DFT results

SrWO4 (P21/c) was studied in r2SCAN+rVV10, where its magnetization M equals 0.00 μB/atom.
the (010) Ba2VN3 surface (Cmce) was studied in r2SCAN, where its specific surface energy equals 0.50 J m-2.
the (310) ScZr4N5 surface (I4/m) was studied in r2SCAN, where its work function Φ equals 2.04 eV.
Within r2SCAN, KCuTe (P63/mmc) (remark: another defect is cheaper) is found to have a minimum swap energy ΔE_swap over pairs of unlike atoms of 2.44 eV.
Within r2SCAN, Sc5HfC4 (C2/m) is found to have a cell volume per atom of 15.5 Å³/atom.
AgZn4 (Immm) was studied in r2SCAN, where its magnetization M equals 0.00 μB/atom.
LaRhCu (Imma) was studied in r2SCAN, where its shear modulus equals 26 GPa and its Young modulus equals 71 GPa.
The (01-15) surface of Hf2V3Co (R-3m) (no spin) was studied in r2SCAN, where its work function Φ equals 3.86 eV.
Within DD-r2SCANH with spin-orbit coupling, CuTa3O8 (P21/c) is found to have an Eg^dir − Eg (DD-r2SCANH) of 0.08 eV.
Within HSE06, MgNb2O6 (P21/c) is found to have a calculated energy gap of 4.11 eV. As measured, MgNb2O6 (Pbcn) has an optical gap of 4.2 eV (single crystal, 15 K, optical absorption edge).
Within r2SCAN+rVV10, O3-type NaCrO2 is found to have a shear modulus of 94 GPa and a Young modulus of 230 GPa.
Within the study of adsorption in HSE06 (starting from r2SCAN's structures), the (110) Ta2NbIr surface (Fm-3m) is found to have an adsorption energy E_ads of H at the HSE06 level of -1.04 eV, an adsorption energy E_ads of CH3 calculated with the HSE06 hybrid functional of -0.20 eV and an atomic hydrogen adsorption energy minus CH3 adsorption energy with the HSE06 hybrid functional of -0.85 eV.
Within r2SCAN, CNS2F5 (P-1) is found to have an ion-clamped dielectric constant (r²SCAN) of 2.36.
chalcopyrite LiGaTe2 was studied in r2SCAN, where its density equals 4.59 g/cc, its energy relative to competing phases equals -30 meV per atom and its cohesive energy equals 2.98 eV/atom.
Within r2SCAN, double perovskite Mn2FeReO6 is found to have a cell volume per atom of 10.4 Å³/atom.
Y5Te7 (C2/m) was studied in r2SCAN+rVV10, where its cell volume per atom equals 31.9 Å³/atom.